DFT results

## YCdInO4 [R3m]
r²SCAN results
formation energy per atom: -2.25 eV atom⁻¹

## PtAl7 [C2/m]
PBEsol results
room-temperature resistivity: 11.4 μΩ-cm

## LaPtSn2Si [I4mm]
PET-OMat-S (machine-learned potential) results
lowest zone-centre optic mode frequency (negative when imaginary): 67.35 cm^-1

## Li2O [Fm-3m], uniaxial strain ε = +1% along [001]
PBEsol+D3(BJ) results
strain energy: 0.492 meV atom⁻¹
longitudinal stress in uniaxial tension (+) or compression (−): 2.033 GPa

## SnTiO3 [P2_1/m], lattice parameters set to PbTiO3 values
r²SCAN results
mean nearest-neighbour distance: 1.900 Å
average of the 5 shortest interatomic distances from the Sn site: 2.476 Å

## HfCu3 [Pm-3m], lattice parameters set to VCu3 values
r²SCAN results
lowest zone-centre optic mode frequency (negative when imaginary): 104.3 cm^-1

## K2H2SSe [Pm]
PBEsol results
remark: without LO-TO splitting
highest optical phonon frequency at Γ: 2541 cm^-1

## Ca4N2ClI [P-6m2]
HSE06 results
calculated band gap E_g: 3.46 eV

## WPt5 [P-62m], pressure: 1.5 GPa
PBEsol results
volume per atom: 15.0 A^3/atom

## VSe2 [R3m]
LDA results
remark: without LO-TO splitting
highest optical phonon frequency at Γ: 334 cm^-1

## KLuSe2 [P-3m1], +2% equibiaxial strain in (10-10), other strain components zero
PET-MAD-S 1.6 (machine-learned potential) results
strain energy: 6.577 meV atom⁻¹
average of the two in-plane principal stresses (tension taken as positive): 1.804 GPa

## Lu2Si2Se7 [C2/m]
PBEsol results
remark: doubtful
direction-averaged optical dielectric constant: 8.759
long-wavelength index of refraction (isotropic average): 2.960

## Zr2SiGeO8 [I-4m2], +2% (110) biaxial strain
r²SCAN results
volume per atom: 11.5 A^3/atom

## MgMn3STe3 [Amm2]
PET-OMat-S (machine-learned potential) results
remark: not the ground state; without LO-TO splitting
highest optical phonon frequency at Γ: 266 cm^-1

## ordered Hf0.5Ti0.5Te2 [P2/m], pressure: 4.5 GPa
r2SCAN+D3(BJ) results
lattice parameter a: 6.304 Å
b: 3.761 Å
cell length c: 6.542 Å
calculated density: 7.886 g/cc
mean nearest-neighbour distance: 2.759 Å
shortest bond length from Ti to its first coordination sphere: 2.742 Å
measured: Hf0.5Ti0.5Te2 (P2/m): c = 6.578 Å (X-ray diffraction, on the paper's own axes)

## AuSn2In [P4/mmm]
LDA results
N(E) within ~0.2 eV of E_F: 0.378 states/eV per atom
Fermi velocity averaged over the Fermi surface: 12.00 10⁵ m/s

## Cu4AgAl5 [P4/mmm]
PET-OMat-S (machine-learned potential) results
compression modulus: 106 GPa

## ThOHF [R-3m]
rVV10 results
lowest zone-centre optic mode frequency (negative when imaginary): 66.64 cm^-1

## Mg3V2O8 [Cmce]
PBEsol results
remark: without LO-TO splitting
highest optical phonon frequency at Γ: 910 cm^-1

## delafossite CuInO2 [R-3m], uniaxial strain ε = +0.75% along [11-20]
PBEsol results
volume per atom: 13.7 A^3/atom
measured: unstrained CuInO2 (R-3m): volume = 13.60 Å³/atom (diffraction)

## CsAgSe [P4/nmm]
LDA (VWN) results
remark: doubtful
m_h* (harmonic average over directions): 0.648 m_e

## TaTi3Si2Ge2 [Pmmm]
MACE-MPA-0 (machine-learned potential) results
lowest zone-centre optic mode frequency (negative when imaginary): 20.90 cm^-1

## InGaAl2O6 [R-3], +0.5% uniaxial strain along [0001]
PBEsol results
volume per atom: 10.6 A^3/atom

## Sr2RhZn [R3m]
r²SCAN results
calculated density: 4.391 g/cc
mean nearest-neighbour distance: 2.857 Å
lattice parameter a: 4.334 Å
cell length c: 23.96 Å
average of the 3 shortest interatomic distances from the Rh site: 2.502 Å

## CsCl-type FeAl
PBEsol results
N(E) within ~0.4 eV of E_F: 1.152 states/eV per atom
spin polarisation of the electronic states near the Fermi level: -60.26 %
maximum spin magnetic moment on a single atom: 0.734 μB
measured: ordered moment = 0 μB (for Fe)

## Ba2OTe [P4/nmm]
PBEsol results
calculated smallest valence-to-conduction band gap at the same k-point: 1.689 eV
measured: optical gap = 3.0 eV (approximate value)

## NbGaPd2 [F222]
r²SCAN results
remark: doubtful: the cell and its end members may not have kept one structure
energy of mixing ΔE_mix (reference states: NbPd3 and NbGa3, both in space group I4/mmm): 36.37 meV atom⁻¹

## ordered CrS1.5Se0.5 [P3m1], pressure: 8 GPa
PET-MAD-S 1.6+D3(BJ) (machine-learned potential) results
remark: without LO-TO splitting
highest optical phonon frequency at Γ: 541 cm^-1

## In2TeS4 [C2/m]
LDA results
formation energy per atom: -0.43 eV atom⁻¹

## SrCaO2 [I41/amd]
r²SCAN results
remark: without LO-TO splitting
highest optical phonon frequency at Γ: 359 cm^-1

## CsPdO6I [P312]
r²SCAN results
formation energy per atom: -0.75 eV atom⁻¹

## ordered Al0.75In0.25N [P-43m]
N12 results
max. Γ phonon freq. (computed cell): 694.7 cm^-1
energy of mixing ΔE_mix (reference states: AlN and InN, both in space group F-43m): 64.35 meV atom⁻¹